First-principles data

Task: estimate the LDA result for tripotassium vanadate (K3VO4) (Imm2).
Answer: m_e* 0.68 m0

Q: What does PBEsol give for Ba4PtP (P2/m) (+1% biaxial strain in the (010) plane, other dimensions held)?
A: The density of electronic states g(E) within roughly 0.2 eV on either side of the Fermi level is 0.680 states/eV per atom, the strain energy is 0.917 meV/atom and the mean in-plane stress σ_∥ (positive = tensile) is 0.312 GPa.

Task: estimate the HISS result for Bi12SnO20 (I23) (remark: without LO-TO splitting).
Answer: top zone-centre optical mode 690 cm^-1

Q: What does LDA give for MgCaZn3O5 (Imm2)?
A: The directional harmonic mean hole mass ⟨1/m_h*⟩⁻¹ is 1.951 m0.

Q: What does HISS give for MnCrB2 (Amm2)?
A: The atomic volume is 8.8 A^3/atom.

Q: What does r2SCAN give for KAsF4 (C2) (remark: without LO-TO splitting)?
A: The top zone-centre optical mode is 619 cm^-1.

Task: estimate the MACE-MPA-0+D3(BJ) (machine-learned potential) result for Ag2InAlO4 (P-3m1).
Answer: lowest zone-center optical phonon frequency (negative if imaginary) 41.16 cm^-1

Q: What does PBEsol give for WNi (P4/mmm)?
A: The density of electronic states g(E) within roughly 0.2 eV on either side of the Fermi level is 0.876 states/eV per atom, the ⟨v_F⟩ is 4.170 10⁵ m/s, the isotropic shear modulus μ (Hill approximation) is 113.0 GPa, the E_Hill is 299.3 GPa, the elastic stiffness coefficient c11 is 523.7 GPa and the elastic stiffness coefficient c12 is 130.6 GPa.

Task: estimate the optPBE-vdW result for epsilon-tungsten semicarbide.
Answer: atomic volume 12.8 A^3/atom

Task: estimate the PET-OMat-S (machine-learned potential) result for In3Ga2AlP6 (Pmm2).
Answer: atomic volume 23.5 A^3/atom

Q: What does PBEsol give for zinc-blende ZnS (+2.25% [110]/[001] shear strain)?
A: The calculated E_g^dir is 2.019 eV.
Experiment gives unstrained ZnS (sphalerite, F-43m) a band gap of 3.6 eV.

Q: What does MACE-MPA-0+D3(BJ) (machine-learned potential) give for Rb2ThAu2S4 (C2/m)?
A: The atomic volume is 25.6 A^3/atom.

Task: estimate the r²SCAN+SOC result for Ta3MoAl2C2 (P3m1).
Answer: atomic volume 14.0 A^3/atom

Task: estimate the HSE06 result for LT-TiPtGe (remark: without LO-TO splitting).
Answer: top zone-centre optical mode 252 cm^-1

Q: What does SevenNet-0 (machine-learned potential) give for fcc copper?
A: The atomic volume is 11.8 A^3/atom.
As measured, Cu (Fm-3m) has a volume of 11.50 Å³/atom (diffraction).

Task: estimate the MACE-MPA-0 (machine-learned potential) result for Zr3VCN (Imm2) (remark: without LO-TO splitting).
Answer: top zone-centre optical mode 560 cm^-1